DFT results

Ga4AlInN6 [Cmmm]; HISS; calculated smallest direct gap: 3.523 eV
Ga$_{7}$AlTe$_{3}$Se$_{5}$ [#156], +1.5% biaxial strain in the (0001) plane, other dimensions held; TASK; calculated smallest direct gap: 1.469 eV
Cs2SCl2Br4 [I4/mmm]; TASK; calculated smallest direct gap: 2.678 eV
C16H22S8 [P-1]; HSE06+D3(BJ) (remark: doubtful: the cell isn't fully relaxed); calculated smallest direct gap: 1.903 eV
C$_{5}$H$_{4}$Cl$_{2}$OS$_{2}$ [#15], on the lattice of C5H4Br2OS2; HSE06+D3(BJ); calculated smallest direct gap: 4.267 eV
In$_{4}$Ga$_{2}$P$_{3}$As$_{3}$ [#156]; hybrid DFT (HSE06); calculated smallest direct gap: 0.773 eV; hole mass (harmonic mean over directions): 0.140 m_e
Ga$_{2}$BN$_{3}$ [#44], at 7.5 GPa; DD-RSH-CAM; calculated smallest direct gap: 4.855 eV
ilmenite-type ZnSnO$_{3}$, at 10 GPa; SCAN0; calculated smallest direct gap: 4.838 eV; vs experiment: ZnSnO3 (R-3) at ambient pressure: band gap 3.7 eV (powder, optical absorption)